DFT results

At the r2SCAN meta-GGA level, tetragonal Ca₄Pd₃Zn (space group I4/mcm) shows a ⟨ε_2^inter⟩ (800–2500 nm) of 41.

According to r2SCAN meta-GGA, cubic BaIn₄F₁₂ (space group Im3̄m) has a mean Bader effective charge Q_B of Ba of 1.74 e, a mean Bader effective charge Q_B of In of 1.96 e and a mean Bader effective charge Q_B of F of -0.80 e.

According to r2SCAN meta-GGA, Sc6SbAs3P2 (space group C2/m) has a B_0 of 90 GPa.

According to r2SCAN meta-GGA, monoclinic La₂Co₂Ge (space group C2/c) has a DOS at E_F of 0.64 per eV per atom.

According to r2SCAN meta-GGA, tetragonal ScMgHf (space group P4/nmm) has an unscreened Drude ħω_p of 3.21 eV, a lowest unscreened intraband plasma energy over electric-field directions of 1.81 eV, a first (lowest) plasmon energy of 14.09 eV, a plasmonic figure of merit −ε′/ε″ at 633 nm of 0.43, a total solar absorptance of an opaque surface of 36 % and a visible transmittance T_vis at a film thickness of 10 nm of 26 %.

According to r2SCAN meta-GGA, tetragonal CuIn₃P₂S₂ (space group P4̄m2) has a B_0 of 70 GPa.

At the r2SCAN meta-GGA level, monoclinic SrBiO(BO₃) (space group P2₁/c) shows a B–O nearest-neighbor distance of 1.37 Å, a Bi–O nearest-neighbor distance of 2.17 Å and a Sr–O nearest-neighbor distance of 2.49 Å.

At the r²SCAN+U level, trigonal NiTh(PO₄)₂ (space group P3̄m1) shows an electron DOS effective mass of 20 m0, a N_C (300 K) of 2.3e+21 per cm³, an energy separation to the next conduction band of the same spin of 0.00 eV, a hole effective mass of 2.5 m0, a DOS effective mass m*_DOS (holes) of 3.8 m0 and a N_v at 300 K of 1.9e+20 per cm³.

At the HSE06 hybrid DFT level, monoclinic Pb₂VO(PO₄)₂ (space group P2₁/c) shows a maximum magnitude of the atomic-sphere moment μ(V) of 0.72 μ_B and a maximum magnitude of the atomic-sphere moment μ(O) of 0.11 μ_B. Experiment gives Pb2VO(PO4)2 (P21/c) an ordered moment of 0.68 μB (monoclinic layered vanadophosphate, for V, 1.5 K, single crystal neutron diffraction).

According to HSE06 hybrid DFT, Na2VCl5 (space group C2/m) has a maximum magnitude of the atomic-sphere moment μ(V) of 1.75 μ_B.

According to r2SCAN meta-GGA, infinite-layer SrCuO₂ (space group P4/mmm) has a plasma frequency of 0.51 eV, an rms electron group velocity at E_F of 1.74 ×10⁵ m/s, a ρ·λ of 357 ×10⁻¹⁶ Ω m², a minimum plasma energy ħω_p of 0.02 eV, a plasma frequency along the direction where it is highest of 0.63 eV and a resistivity × MFP along the best axis of 238 ×10⁻¹⁶ Ω m².

According to r2SCAN meta-GGA, CaFeCoC2 (space group I-4m2) has an imaginary part of the interband dielectric function at 0.5 eV of 17, an imaginary part of the interband dielectric function at 0.75 eV of 15, an imaginary part of the interband dielectric function at 1 eV of 17, an imaginary part of the interband dielectric function at 1.25 eV of 15, an imaginary part of the interband dielectric function at 1.5 eV of 16 and an imaginary part of the interband dielectric function at 2 eV of 15.

According to r2SCAN meta-GGA, orthorhombic Ni₂Cu₃Zn₃ (space group Pmmm) has a hyperbolic bandwidth of 0.00 eV and a ⟨ε_2^inter⟩ (800–2500 nm) of 29.

At the HSE06 hybrid DFT level, monoclinic K₄Mo₅O₁₅(SeO₃)₂·2H₂O (space group C2) shows a calculated E_g (direct) of 4.14 eV and a calculated band gap in the presence of spin-orbit coupling of 4.13 eV.

At the r2SCAN meta-GGA level, orthorhombic YAgSnS₄ (space group Imma) shows a calculated smallest direct gap including spin–orbit coupling (SOC) of 0.37 eV.

According to r2SCAN meta-GGA, orthorhombic ScAg₅Zn₆ (space group Immm) has a real part ε_1 of the complex permittivity for 633 nm light of -21 and an imaginary relative permittivity (2nk) at 633 nm of 23.